| Formula | Symmetry | Case | Method | Remark | Result | observed |
|---|---|---|---|---|---|---|
| corundum vanadium sesquioxide | - | - | optB88-vdW | - | total magnetic moment per atom 0.44 μ_B/atom | - |
| Ni2Cu3Al5 | Cm | (010) surface, 6.0 Å film | GGA-PBEsol | - | average nearest-neighbor distance ⟨d_NN⟩ 2.421 Å; z_max − z_min of the slab's atomic positions 4.159 Å; minimum interatomic distance 2.363 Å | - |
| GaSb (gallium antimonide) | - | Cd at the Ga position, x_Cd = 25% | rSCAN | doubtful | net spin magnetisation per cell 0.228 μB; maximum atom-resolved spin moment 0.024 μB | - |
| TiNiSi₂(100) | Pmn2₁, No. 31 | d_slab = 5.7 Å | r²SCAN | - | electron work function 4.47 eV | - |
| InGa₂P₃ | P3m1, No. 156 | neutral Ga self-interstitial, supercell of 24 atoms | GGA-PBEsol | - | largest atomic shift in the host crystal 0.150 Å | - |
| NbWS₃Se | P1, No. 1 | P at the Se position (next to 2 Nb and 1 W), 1/4 substitution | rVV10 | - | DOS near E_F (about ±0.4 eV) 0.520 states/eV per atom | - |
| BaSrSnTiO₆ | F-43m, No. 216 | - | GGA-PBE | - | highest Γ-point phonon frequency of the simulation cell 749.6 cm^-1 | - |
| ordered Zn₀.₁₂₅Cd₀.₈₇₅Te | P3m1, No. 156 | - | bond-order (force field) | - | modulus of rigidity (Hill average) 16.85 GPa; Young's modulus (Voigt–Reuss–Hill average) 44.04 GPa; highest Γ-point phonon frequency of the simulation cell 217.8 cm^-1; mixing enthalpy with respect to P63mc CdTe and P63mc ZnTe 6.575 meV atom⁻¹; isotropic Poisson ratio (VRH) 0.307; longitudinal sound velocity v_l (polycrystalline) 3.214 km s⁻¹ | - |
| HfZr₃CN₃ | Amm2, No. 38 | neutral N self-interstitial, pure-element reservoirs, 32-atom supercell | GGA-PBE | doubtful: it includes the strain energy of another functional's geometry | defect formation energy 3.02 eV | - |
| OsFeSb3As | Pm | P substituting for Sb (next to 2 Fe, 1 Os and 3 Sb), 16.7% P | GGA-PBE | - | DOS near E_F (about ±0.4 eV) 0.410 states/eV per atom | - |
| Fe₃CoPdNi(010) | Amm2, No. 38 | d_slab = 5.3 Å | r2SCAN+rVV10 | - | DOS near E_F (about ±0.2 eV) 0.765 states/eV per atom; spin polarisation of the electronic states near the Fermi level -63.07 %; maximum atom-resolved spin moment 3.191 μB | - |
| In₃GaTe₂Se₂ | P3m1, No. 156 | Ge at the In position (next to 1 In and 3 Te), 1/12 substitution | DFT-LDA | doubtful: it includes the strain energy of another functional's geometry | substitutional energy 1.14 eV | - |
| antiferrodistortive strontium titanate | - | - | GGA-PBE | - | unit-cell edge length a 5.564 Å; unit-cell parameter c 7.900 Å; density 4.984 g/cc; average nearest-neighbor distance ⟨d_NN⟩ 2.115 Å; mean bond length at the Sr site for 12-fold coordination 2.787 Å | a = 5.507, c = 7.796 Å (50 K); SrTiO3 (Pm-3m): density = 5.123 g/cm³ (298 K) |
| SnSi3O8 | Cmmm | F substituting for O (next to 3 Si), 1 in 32 | GGA-PBEsol | - | substitutional energy 2.05 eV | - |
| rock-salt indium nitride | Fm-3m, No. 225 | - | PET-OMAD-S (machine-learned potential) | - | longitudinal sound velocity v_l (polycrystalline) 5.990 km s⁻¹; transverse sound velocity v_t of the polycrystalline aggregate 3.420 km s⁻¹; Debye temperature from elastic constants 486.5 K | InN (P63mc): Debye temperature = 660 K (calorimetric, fit over narrow temperature range, heat capacity Debye fit) |
| MgZn₂O₃ | Pmm2, No. 25 | Ag at the Zn position (site 3 of 3), x_Ag = 6.25% | GGA-PBEsol | - | net spin magnetisation per cell 1 μB; maximum atom-resolved spin moment 0.267 μB | - |
| HfFeSi(010) | Pnma, No. 62 | d_slab = 3.9 Å | GGA-PBE | doubtful | electron work function 3.96 eV | - |
| In₂GaAsSb₂(010) | Imm2, No. 44 | d_slab = 8.6 Å | GGA-PBEsol | - | electron work function 4.55 eV | - |
| CsKPtCl₃Br₃(11-20) | R3m, No. 160 | d_slab = 11.2 Å | GGA-PBEsol | - | electron affinity χ 4.99 eV | - |
| W₃MoGeSi₇ | I4mm, No. 107 | neutral Ge-on-W antisite (next to 2 Ge and 8 Si), supercell of 24 atoms | GGA-PBEsol | - | DOS near E_F (about ±0.4 eV) 0.298 states/eV per atom | - |
| Ta₂NbN₃ | P-62c, No. 190 | Zr at the Ta position (6-fold site), 1/12 substitution | GGA-PBEsol | - | DOS near E_F (about ±0.4 eV) 0.098 states/eV per atom | - |
| Pb₂MoWO₈ | I-4, No. 82 | - | PET-OMAD-S (machine-learned potential) | - | modulus of rigidity (Hill average) 24.07 GPa; Young's modulus (Voigt–Reuss–Hill average) 64.80 GPa; highest Γ-point phonon frequency of the simulation cell 886.9 cm^-1; mixing enthalpy with respect to I41/a PbMoO₄ and I41/a PbWO₄ -0.027 meV atom⁻¹; isotropic Poisson ratio (VRH) 0.346; longitudinal sound velocity v_l (polycrystalline) 3.645 km s⁻¹ | - |
| ordered Al₀.₂₅In₀.₇₅P | P-43m, No. 215 | neutral Al-on-In antisite, pure-element reservoirs, 32-atom supercell | r²SCAN | - | defect formation energy -0.67 eV | - |
| AlBAs2 | R3m | (11-20) surface, 5.6 Å film | GGA-PBE | - | electron work function 4.99 eV | - |